crystal	space group	case	theory	remark	result	measured
BaSrTi2O6	P4/mmm	+1% uniaxial strain along [001]	GLLB-SC	-	calculated band gap 3.70 eV	Ba0.5Sr0.5TiO3 (alloy, Pm-3m): optical gap = 3.2 eV (film, spin-coated at 8000 rpm on Si(100), annealed 850 C, reflectance Tauc plot)
La4Ti3O12	R-3	-1.5% biaxial strain in the (0001) plane	DFT (PBEsol)	-	volume 11.9 Å³ per atom	unstrained La4Ti3O12 (R-3): volume = 12.33 Å³/atom (diffraction)
K2NiF4-type Sr₂RuO₄	-	-	DFT (PBEsol)	-	volume 13.3 Å³ per atom	volume = 13.75 Å³/atom (diffraction)
Ga3AlP4	P3m1	-2% uniaxial strain along [0001]	MACE-MPA-0 (machine-learned potential)	-	energy relative to the unstrained cell 4.510 meV/atom; uniaxial stress, positive in tension -3.436 GPa	-
TaNb₃VN₅	R3m	at 4 gigapascals	DFT-LDA	-	density of states within about 0.2 eV of the Fermi level 0.534 states/eV per atom	-
GdPt2AgZn2	Imm2	-	PET-OMat-S (machine-learned potential)	without LO-TO splitting	highest zone-center phonon frequency 255 cm⁻¹	-
zinc-blende GaP	F-43m	-1% uniaxial strain along [110]	DFT (PBEsol)	-	density 4.170 g/cm³; mean distance to the nearest neighbour 2.349 Å; shortest distance from Ga to its first shell of neighbours 2.349 Å; longest distance from Ga to its first shell of neighbours 2.356 Å; mean transverse strain 0.229 %	unstrained GaP (cubic, F-43m): density = 4.138 g/cm³ (300 K)
La5YO9	R3	-	DFT (PBEsol)	-	mean electron effective mass 1.19 electron masses	-
CsAu₃Se₂	P3̄m1	-	RPBE	-	lowest optical phonon at the zone centre (negative if imaginary) 20.12 cm⁻¹	-
CdZnSe₂	P3m1	biaxial ε∥ = -0.5%, (0001) plane	WC	-	lowest optical phonon at the zone centre (negative if imaginary) 33.35 cm⁻¹	-
CsRbAgAuCl6	F-43m	-	MACE-MPA-0 (machine-learned potential)	-	lowest optical phonon at the zone centre (negative if imaginary) -133.7 cm⁻¹	-
α-Ge	-	-	Tersoff (force field)	-	Vickers hardness (empirical estimate) 8.766 GPa; longitudinal speed of sound in a polycrystal 5.361 km/s; transverse speed of sound in a polycrystal 3.300 km/s; elastic Debye temperature 383.3 K	Vickers hardness = 780 kgf/mm² (diamond), longitudinal speed of sound = 5.295 km/s (cubic, 0 K), transverse speed of sound = 3.207 km/s (cubic, 0 K), Debye temperature = 378 K (diamond, 0 K)